1. 33R-SiC, -1.6% [0001] uniaxial strain: PET-OMAD-S+D3(BJ) (machine-learned potential) energy relative to the unstrained cell 4.332 meV/atom, uniaxial stress, positive in tension -8.626 GPa
2. Ir6YCeB4 [P6/mmm]: PBE calculated band gap 0.00 eV
3. Tl3AsSe2S [Cm], 8 GPa: PBEsol volume 22.6 Å³/atom
4. SnCe2SiO8 [I-4m2], (110) biaxial strain, ε = -2%: SevenNet-0 (machine-learned potential) volume 14.1 Å³/atom
5. WMoSe3Te [P3m1], -0.75% uniaxial strain along [1-100]: PBE+D3(BJ) lattice constant a 3.316 Å, lattice constant c 12.99 Å, density 8.607 g/cm³, mean distance to the nearest neighbour 2.562 Å, shortest distance from W to its first shell of neighbours 2.532 Å, longest distance from W to its first shell of neighbours 2.712 Å
6. InGaScAlO6 [Cm], -0.75% biaxial strain in the (001) plane: PBE electron effective mass 0.34 m_e
7. VZrSe4 [Pc], (001) biaxial strain, ε = -0.8%: PW91 magnetic moment 0.18 μB/atom
8. PdNiCo10Fe2Mn2 [I4/mmm]: PBEsol density of states within about 0.4 eV of the Fermi level 1.356 states/eV per atom, spin polarisation near the Fermi level -4.82 %, largest spin moment on one atom 2.699 μB
9. BiSbSe2Te, sheet: GLLB-SC electron effective mass 0.13 m_e
10. NbZrNO3 [P21]: PBEsol static dielectric constant 24.1
11. Ge15Si [P3m1], (0001) biaxial strain, ε = -2.4%: Tersoff (force field) energy relative to the unstrained cell 15.98 meV/atom, mean in-plane stress, positive in tension -4.883 GPa
12. Ta2ZrC3 [C2/m], (001) biaxial strain, ε = +0.75%: PBEsol volume 11.6 Å³/atom
13. AlLaBaO4 [I4mm]: SevenNet-0 (machine-learned potential) elastic constant C44 57.69 GPa, Poisson's ratio (Hill average) 0.293, longitudinal speed of sound in a polycrystal 5.631 km/s, transverse speed of sound in a polycrystal 3.045 km/s, elastic Debye temperature 420.5 K
14. Mo2SSe3, two-dimensional crystal, biaxially strained in plane by -0.75%: PBE (remark: doubtful) electron affinity 4.10 eV
15. L12 Pd3Fe [Pm-3m]: TPSS magnetic moment 1.09 μB/atom [observed: saturation moment per atom = 1.1 μB (magnetic induction)]
16. GeSi3O8 [Immm]: PBE lattice constant a 5.515 Å, lattice constant b 6.071 Å, lattice constant c 6.119 Å, density 4.617 g/cm³, mean distance to the nearest neighbour 1.795 Å, shortest distance from Si to its first shell of neighbours 1.779 Å
17. TiZr2HfN4 [P4mm]: MACE-MPA-0 (machine-learned potential) formation energy -1.74 eV/atom
18. InCl3, two-dimensional crystal: r2SCAN electron effective mass 0.84 m_e
19. cubic perovskite RuCaO3, at the lattice parameters of SrRuO3: PBE magnetic moment 0.42 μB/atom
20. Zn2TlNaH6 [P4/mmm], 5 GPa: PBEsol density of states within about 0.2 eV of the Fermi level 0.085 states/eV per atom
21. Zr2TiHfS8 [C2/m]: revPBE (remark: doubtful: the gap is so narrow that the bands may be crossed or inverted) calculated smallest direct gap 0.103 eV
22. Ga2PCl [R3m]: PBE0@PBE calculated smallest direct gap 3.104 eV
23. Hf3ZrS5Se3 [Cm]: r2SCAN+D3(BJ) calculated band gap 0.88 eV
24. SrTi2SnO6 [Fm-3m]: SevenNet-0 (machine-learned potential) bulk modulus 168 GPa
25. CsPbIBr2 [P4/mmm]: PBEsol calculated smallest direct gap 1.312 eV
26. In8N7As [Fmm2]: PET-OMat-S (machine-learned potential) bulk modulus 104 GPa
27. ScB2AlN4 [P-42m]: PBEsol electron effective mass 0.55 m_e
28. MnS [R-3m], -2.4% biaxial strain in the (0001) plane: r2SCAN calculated band gap 1.18 eV
29. InI3 [P21/c], +1.5% biaxial strain in the (001) plane: r2SCAN+D3(BJ) volume 44.7 Å³/atom
30. TaTiSi2 [P-6m2]: MACE-MPA-0 (machine-learned potential) lowest optical phonon at the zone centre (negative if imaginary) 111.0 cm⁻¹
31. GaInSb2 [Ima2]: PET-OMAD-S+D3(BJ) (machine-learned potential) bulk modulus 50 GPa
32. CoCuIn2 [P4/mmm]: PBEsol (remark: not the ground state) lowest optical phonon at the zone centre (negative if imaginary) 103.0 cm⁻¹